Computed values

PBE+SOC predicts that orthorhombic ordered Hf0.25Ti0.75N in Cmmm, #65 (under +1% of biaxial strain in the (001) plane ({110} on the underlying cubic axes)) has a mean density of states in a window of roughly ±0.4 eV centred on EF of 0.418 states/eV per atom.

GGA-PBE predicts that the (11-20) surface of trigonal NbMoCN in P3m1, #156 (8.8 Å film) has a mean density of states in a window of roughly ±0.2 eV centred on EF of 0.394 states/eV per atom.

PET-OMat-S (machine-learned potential) gives the (11-20) surface of rhombohedral Ba2N (dibarium nitride) in R-3m, #166 (9.8 Å film) a specific surface energy of 0.21 J m-2.

GGA-PBEsol predicts that the (100) surface of tetragonal Mn2Sb (dimanganese antimonide) in P4/nmm, #129 (3.9 Å film) (remark: not the ground state) has a specific surface energy of 1.28 J m-2.

SevenNet-0+D3(BJ) (machine-learned potential) gives monoclinic BiSbGa2Te6 in Pm, #6 a volume of 31.2 Å3/atom.

DFT-LDA gives substitutional Se on the Sb site (Se_Sb) in marcasite chromium diantimonide (1 in 16) (remark: not the ground state) a mean density of states in a window of roughly ±0.4 eV centred on EF of 0.454 states/eV per atom, a DOS spin polarization near EF of -5.12 %, a total magnetic moment per cell of 22.51 μB and a maximum site-projected spin moment of 3.338 μB.

PBE+D3(BJ) gives hexagonal GaTe in P63/mmc a unit-cell parameter a of 4.079 Å and a unit cell dimension c of 16.63 Å. Experimentally, GaTe (P63/mmc) has a = 4.06, c = 16.96 Å (GaS type).

PBE+D3(BJ) gives the (11-20) surface of InGa2Al2Sb5 in R3m (8.8 Å film) an ionization energy of 4.65 eV.

HSE06 hybrid DFT predicts that substitutional K on the Ba site (K_Ba) in cubic barium dichloride in Fm-3m, #225 (25% K) has a calculated largest eigenvalue gap in the neighborhood of the Fermi level of 6.213 eV, a calculated energy of the lowest unoccupied state relative to the highest occupied state of 0.000 eV, a total magnetic moment per cell of 1 μB and a maximum site-projected spin moment of 0.125 μB.

GGA-PBEsol gives a neutral O interstitial in w-BN in P63mc (36-atom cell) a maximum host-atom displacement of 0.613 Å.

RPBE gives the (001) surface of NiSi in Pmmn (14.0 Å film) an E_vac − EF of 4.52 eV. In experiments on NiSi (Pnma), the work function is 4.82 eV.

GGA-PBE gives the (11-20) surface of O3-sodium cobalt oxide (4.4 Å film) a mean nearest-neighbour distance of 1.976 Å, a slab thickness between the outermost nuclei of 3.553 Å and a shortest interatomic distance d_min of 1.804 Å.

MACE-MPA-0+D3(BJ) (machine-learned potential) predicts that InGaSb2 in Pmn21 has a volume of 31.5 Å3/atom.

r2SCAN+rVV10 predicts that 3R-tungsten disulphide has a harmonic average of the effective mass of holes over crystal directions of 0.591 m_e. Experiment gives WS2 (single-layer 2H, P63/mmc) a hole mass of 0.45 m_e (monolayer, doped, 85 K, ARPES).

GGA-PBEsol gives FeSi-type chromium monosilicide an enthalpy of formation of -0.37 eV atom⁻¹. When CrSi (P213) is measured, the formation enthalpy is -0.325 eV/atom (298 K).

r2SCAN meta-GGA predicts that the (110) surface of Heusler LiPd2Ga in Fm-3m, #225 (10.5 Å film) has a mean density of states in a window of roughly ±0.2 eV centred on EF of 0.333 states/eV per atom.

GGA-PBE gives the (010) surface of orthorhombic TiMo4 in Fmmm, #69 (4.5 Å film) a specific surface energy of 2.56 J m-2.

GGA-PBE predicts that the (001) surface of karrooite (magnesium dititanate) (10.1 Å film) has a specific surface energy of 1.06 J m-2.

MACE-MPA-0 (machine-learned potential) gives tetragonal NbSb2O3 in P4/mmm, #123 (remark: doubtful: the cell and its end members may not have kept one structure) a ΔE_mix vs. Pm-3m NbO and Pm-3m SbO of 180.5 meV atom⁻¹.

HSE06 hybrid DFT gives an isolated sheet of TiSnS2Se2 (remark: doubtful: the run may have ended in a false, metastable or unconverged electronic or spin state) an E_vac − EF of 6.09 eV.

GGA-PBE gives the (10-10) surface of AgLiCl2 in R-3m (8.6 Å film) an ionization energy of 5.87 eV.

HSE06@PBE predicts that AlF3 in Pm-3m has a calculated energy band gap of 10.03 eV. In experiments on AlF3 (R-3c), the band gap is 11.0 eV (approximate value).

GGA-PBE predicts that the (110) surface of rock-salt chromium mononitride in Fm-3m, #225 (4.3 Å film) (remark: not the ground state) has a mean density of states in a window of roughly ±0.2 eV centred on EF of 0.772 states/eV per atom, a DOS spin polarization near EF of 52.75 % and a maximum site-projected spin moment of 2.024 μB.

HSE06@PBE gives a sheet of LaOI in P4/nmm (2 layers) an electron affinity χ of 1.87 eV.

r2SCAN+rVV10 predicts that an isolated sheet of rhombohedral SnBiSbTe4 in R3m, #160 (1 layer) (remark: doubtful) has an electron affinity χ of 4.29 eV.

PET-OMat-S (machine-learned potential) predicts that LiF in Fm-3m has a volume of 8.4 Å3/atom. As measured, it has a volume of 8.17 Å³/atom (diffraction).

GGA-PBEsol gives a slab model of the (010) surface of CoPtSi2 (about 12 Å thick (on the ordered crystal's own axes)) an E_vac − EF of 4.80 eV.

GGA-PBE gives the (10-10) surface of GeTe in P63/mmc (11.0 Å film) (remark: doubtful: it includes the strain energy of another functional's geometry) a specific surface energy of 0.26 J m-2.

MACE-MPA-0 (machine-learned potential) predicts that neutral Y on the Sc site (Y_Sc) (site 2 of 2) in rhombohedral YSc2In2N5 in R3m, #160 (30-atom cell, from the pure elements) has a defect formation energy of 0.61 eV.

r2SCAN meta-GGA predicts that beta-quartz germanium oxide has an enthalpy of formation of -1.71 eV atom⁻¹. Experimentally, GeO2 (phase not stated) has a formation enthalpy of -580 kJ/mol (298 K).

DFT-LDA gives triclinic MgZn3Ge2Si2N8 in P1, #1 an enthalpy of formation of -0.95 eV atom⁻¹.

GGA-PBE gives rhombohedral ZnSiN2 (zinc silicon nitride) in R3m, #160 a unit-cell parameter a of 3.083 Å, a unit cell dimension c of 15.67 Å, a density of 4.690 g/cm3, a mean nearest-neighbour distance of 1.789 Å and a shortest interatomic distance d_min of 1.657 Å.